DFT results

Calculations on tetragonal LaOF with DFT-r2SCAN (remark: with a line 94% as strong at 164 cm⁻¹) yield a position of the strongest Raman peak between 120 and 400 cm⁻¹ of 350 cm⁻¹.
With DFT-r2SCAN, we obtain for ZnI2·H2O [P2_1] (window: 120 400) a position of the strongest Raman peak between 120 and 400 cm⁻¹ of 141 cm⁻¹, a differential Raman cross-section per unit volume of the most intense peak between 120 and 400 cm⁻¹ of 117.9 10⁻⁹ per cm and steradian, a combined scattering efficiency of all Raman peaks from 120 to 400 cm⁻¹ (longitudinal optical phonons omitted) of 356.3 10⁻⁹ per cm and steradian, a Raman area ratio A_peak/A_total (strongest peak within 120–400 cm⁻¹ over full spectrum) of 14 % and a highest zone-centre vibrational wavenumber excluding the longitudinal-optical (LO) shift of 3638 cm⁻¹.
With DFT-r2SCAN, we obtain for LaOCl [R-3m] (remark: with a line 92% as strong at 342 cm⁻¹) a position of the strongest Raman peak between 120 and 400 cm⁻¹ of 141 cm⁻¹.
Calculations on LiI [P63mc] (window: 120 400) with DFT-PBEsol yield a position of the strongest Raman peak between 120 and 400 cm⁻¹ of 263 cm⁻¹, a differential Raman cross-section per unit volume of the most intense peak between 120 and 400 cm⁻¹ of 16.2 10⁻⁹ per cm and steradian, a combined scattering efficiency of all Raman peaks from 120 to 400 cm⁻¹ (longitudinal optical phonons omitted) of 35.5 10⁻⁹ per cm and steradian, a contribution of the strongest Raman mode between 120 and 400 cm⁻¹ to the total peak area above 50 cm⁻¹ (without longitudinal optical modes) of 46 % and a highest zone-centre vibrational wavenumber excluding the longitudinal-optical (LO) shift of 307 cm⁻¹. When LiI (Fm-3m) is measured, the highest zone-centre phonon is 144 cm⁻¹ (film, far-infrared transmission).